DFT results

* In2TeS5 (space group P3m1): r²SCAN+rVV10 density 4.41 g/cm³, energy above competing phases 55 meV/atom, cohesive energy 3.33 eV/atom
* CuZrNbO₅ (space group P2₁/c, #14), spin polarization neglected: r²SCAN+rVV10 density 5.73 g/cm³, cohesive energy 6.65 eV/atom
* MnRu2O6 (space group P42/mnm): r2SCAN meta-GGA energy of formation -1.46 eV per atom
* TaCo₃ (space group P6₃/mmc, #194): r2SCAN meta-GGA largest atomic moment 1.10 μB, magnetisation 0.00 T, size of the spin polarisation at Fermi level 0.00 %, lead of parallel spins over the best other order -5 meV per magnetic atom
* RbAu (space group P-43n, #218): r2SCAN meta-GGA net moment 0.00 μB per atom
* MnV₅N₃ (space group Cm, #8): r2SCAN meta-GGA shear modulus 137 GPa, Young's modulus 344 GPa
* RuNbO5 (space group P-1): r²SCAN+rVV10 largest atomic moment 1.28 μB, magnetisation 0.00 T, lead of parallel spins over the best other order -111 meV per magnetic atom
* ordered PrMn₂Ge₀.₅Si₀.₅C (space group Amm2, #38): r2SCAN meta-GGA energy of formation -0.40 eV per atom
* KTi₂F₇ (space group P2/m, #10): r²SCAN+U energy of formation -3.60 eV per atom
* B2 BaSe: r²SCAN+rVV10 volume 30.9 Å³ per atom [experiment: BaSe (Fm-3m): volume = 35.94 Å³/atom (diffraction)]
* VMo₃S₈ (space group P-6m2, #187), double counting: fixed, bands: r2scan, kelvin: 600: r²SCAN+DMFT at 600 K with a fixed double counting magnetic ions' share of the states at the poorer edge of the gap by DMFT, taken as 0 if there is no gap or a wide band sets it 0.00 %
* Ti₄Cr₂AlSn (space group I-42d, #122): PBEsol+DMFT at 600 K with a fixed double counting magnetic ions' share of the states at the poorer edge of the gap by DMFT, taken as 0 if there is no gap or a wide band sets it 0.00 %